Calculated properties

compound  space group  case  experiment  theory  remark  result
BiSbTe3  -  nanosheet, +1.5% uniaxial strain in its plane, at right angles to a shortest lattice vector, other dimensions held  -  HSE06@PBE  -  IP 5.32 eV
C15 MgZn2  Fd-3m, no. 227  -  MgZn2 (η', distorted Ni2In (B8_2) type, P21/m): density = 4.34 g/cm³ (density from lattice constants, precipitate in Al-Zn-Mg alloy, electron diffraction)  GGA-PBE  -  D_calc 5.135 g/cm³; average distance from each atom to its closest neighbor 2.758 Å; a-axis length 7.375 Å; ⟨d⟩ from the Mg site to its 16 NNs 3.092 Å
YSc2N3  P-3m1, no. 164  -0.8% uniaxial strain along [1-100]  -  GGA-PBEsol  -  elastic strain energy 0.852 meV/atom; σ_uniaxial (tensile > 0) -2.783 GPa
PdCo2  C2/m  -  -  GGA-PBE  -  net magnetization 1.28 μ_B/atom
CuNi  P-6m2, no. 187  -  -  PET-OMat-S (machine-learned potential)  -  enthalpy of formation 0.03 eV/atom
ZnGeN2  P3m1, no. 156  +2.25% biaxial strain in the (0001) plane, other dimensions held  unstrained ZnGeN2 (Pna21): highest zone-centre phonon = 785.9 cm⁻¹ (single crystal, polarized micro-Raman)  GGA-PBEsol  without LO-TO splitting  highest-frequency Γ mode without LO–TO splitting 738 cm-1
YInGa2O6  P-3m1, no. 164  -1.5% biaxial strain in the (0001) plane  -  GGA-PBEsol  -  a-axis length 3.364 Å; lattice constant c 12.01 Å; D_calc 6.198 g/cm³; average distance from each atom to its closest neighbor 1.994 Å; min. Ga–1NN distance 1.933 Å; distance from Ga to its farthest first-shell neighbor 1.951 Å
monoclinic Li2ZrO3  -  -1.5% biaxial strain in the (001) plane  -  GGA-PBE  -  V/N 10.1 A^3/atom
MoW2N3  I4/mmm, no. 139  at 4 GPa  -  GGA-PBE  -  V/N 10.3 A^3/atom
19H-SiC  P3m1  +2.25% biaxial strain in the (11-20) plane  unstrained SiC (19H, P3m1): a = 3.079, c = 47.85 Å; unstrained SiC (α (6H), P63mc): density = 3.2 g/cm³  r²SCAN  -  a-axis length 3.125 Å; lattice constant c 48.91 Å; D_calc 3.102 g/cm³; average distance from each atom to its closest neighbor 1.898 Å; min. C–1NN distance 1.897 Å; distance from C to its farthest first-shell neighbor 1.932 Å
InGaPAs  Pmm2  -  -  PBE0@PBE  -  calculated bandgap energy 1.61 eV
ordered ZnSn0.5Ge0.5O3  R3, no. 146  -  -  GGA-PBEsol  doubtful: it includes the strain energy of another functional's geometry  enthalpy of formation -1.63 eV/atom
fluorite-type BiO2  -  -  -  GGA-PBEsol  -  stiffness matrix element C44 35.60 GPa; Poisson's ratio νH in the Hill approximation 0.352; polycrystalline P-wave velocity 4.716 km s⁻¹; polycrystalline shear wave velocity 2.252 km s⁻¹; Debye temperature (elastic) 317.3 K
Ce2GaSb4As  I4mm, no. 107  -  -  GGA-PBEsol  -  V/N 23.7 A^3/atom
ordered Hg0.25Zn0.75S0.5Se0.5  P3m1, no. 156  -  -  Stillinger-Weber (force field)  -  bulk elastic modulus 75 GPa
HfTi3O8  Cm  -2% biaxial strain in the (100) plane  -  GGA-PBEsol  -  electron band mass 1.62 m_e
Co  Fm-3m, no. 225  started as fcc  -  r²SCAN  doubtful: it includes the strain energy of another functional's geometry  structural energy difference ΔE relative to the bcc phase 5.91 meV/atom
PbSb2Se2Te2  -  sheet  -  WC  -  calculated bandgap energy 0.23 eV
La2MoN2O2  P-6m2, no. 187  -  -  LAK  -  net magnetization 0.19 μ_B/atom
TiMoNb3Ru5  Pm, no. 6  +2% uniaxial strain along [100]  -  MACE-MPA-0 (machine-learned potential)  -  V/N 15.6 A^3/atom
CaMnBi2  P4/nmm, no. 129  +1.5% shear strain between [110] and [001]  unstrained CaMnBi2 (P4/nmm): ordered moment = 3.68 μB (single crystal, for Mn, 50 K, single-crystal neutron diffraction)  r²SCAN  not the ground state  N(E) within ~0.2 eV of EF 0.527 states/eV per atom; spin polarization ratio near the Fermi energy -24.77 %; largest on-site spin moment 4.139 μB
TaWRu2  Pmmm, no. 47  -  -  MACE-MPA-0 (machine-learned potential)  without LO-TO splitting  highest-frequency Γ mode without LO–TO splitting 182 cm-1
YMoPt2  Amm2  -  -  GGA-PBEsol  -  D_calc 13.57 g/cm³; average distance from each atom to its closest neighbor 2.763 Å; a-axis length 4.523 Å; lattice parameter b 2.959 Å; lattice constant c 10.51 Å; ⟨d⟩ from the Mo site to its 7 NNs 2.798 Å
Mo3P  I-42m, no. 121  -  -  r²SCAN+D3(BJ)-ATM  -  N(E) within ~0.4 eV of EF 0.647 states/eV per atom